Simulation summary

1. Cs2CdFe(CN)6 in Fm-3m: DFT (r2SCAN) E<sub>f</sub> -0.2 eV atom⁻¹
2. zinc orthostannate (Zn<sub>2</sub>SnO<sub>4</sub>) in P4<sub>1</sub>22: DFT (r2SCAN) E<sub>f</sub> -1.7 eV atom⁻¹
3. CuTlTe<sub>2</sub> in I-42d: r²SCAN+rVV10 E<sub>f</sub> -0.1 eV atom⁻¹ [experimental value: CuTlTe2 (phase not stated): formation enthalpy = -72.6 kJ/mol (298 K, EMF)]
4. Co<sub>6</sub>FeMn in Amm2: DFT (r2SCAN) E<sub>f</sub> -0.1 eV atom⁻¹
5. V4Zn5 in I4/mmm: DFT (r2SCAN) E<sub>f</sub> -0.1 eV atom⁻¹
6. WScB<sub>3</sub> in Cmcm: DFT (r2SCAN) E<sub>f</sub> -0.7 eV atom⁻¹
7. CdAg<sub>4</sub>Ge<sub>2</sub>S<sub>7</sub> in Cc, non-spin-polarized: r²SCAN+rVV10 E<sub>f</sub> -0.4 eV atom⁻¹
8. Ni24Ge8C in Pm-3m, no spin: DFT (r2SCAN) E<sub>f</sub> -0.2 eV atom⁻¹
9. K2Cd2O3 in P21/c: DFT (r2SCAN) E<sub>f</sub> -1.3 eV atom⁻¹
10. Ti<sub>3</sub>C<sub>2</sub>N in Immm: DFT (r2SCAN) E<sub>f</sub> -1.3 eV atom⁻¹
11. LiCu in Fd-3m: DFT (r2SCAN) E<sub>f</sub> 0.0 eV atom⁻¹
12. Sn<sub>7</sub>CrBa<sub>24</sub>O<sub>40</sub> in I-4: DFT (r2SCAN) E<sub>f</sub> -2.6 eV atom⁻¹
13. Hf3Te2 in I4/mmm, no spin: r²SCAN+rVV10 E<sub>f</sub> -0.7 eV atom⁻¹
14. scheelite cerium(IV) germanate: hybrid DFT (HSE06) E<sub>f</sub> -2.6 eV atom⁻¹
15. K2SnBr6 in P21/c: r²SCAN+rVV10 E<sub>f</sub> -1.4 eV atom⁻¹ [experimental value: formation enthalpy = -1214 kJ/mol, or -1.398 eV per atom (at 298 K, by solution calorimetry)]
16. NiCoMg in Imma: DFT (r2SCAN) E<sub>f</sub> -0.1 eV atom⁻¹
17. Ga<sub>4</sub>BaO<sub>7</sub> in C2/c: hybrid DFT (HSE06) E<sub>f</sub> -2.2 eV atom⁻¹
18. ScB<sub>4</sub> in P4/mbm: DFT (r2SCAN) E<sub>f</sub> -0.5 eV atom⁻¹
19. V<sub>4</sub>Si<sub>4</sub>O<sub>13</sub> in P-1: r²SCAN+U E<sub>f</sub> -2.7 eV atom⁻¹
20. Ir<sub>2</sub>MgY<sub>2</sub> in Immm: DFT (r2SCAN) E<sub>f</sub> -0.8 eV atom⁻¹
21. Au<sub>2</sub>Th in P6/mmm: DFT (r2SCAN) E<sub>f</sub> -0.8 eV atom⁻¹
22. monoclinic cupric oxide in C2/c: r²SCAN+U E<sub>f</sub> -0.8 eV atom⁻¹ [experimental value: formation enthalpy = -157.3 kJ/mol (tenorite, 298 K)]
23. CdZn4Se4S in Imm2: hybrid DFT (HSE06) E<sub>f</sub> -0.9 eV atom⁻¹
24. Sc<sub>2</sub>PbI<sub>2</sub> in R-3m: r²SCAN+rVV10 E<sub>f</sub> -1.0 eV atom⁻¹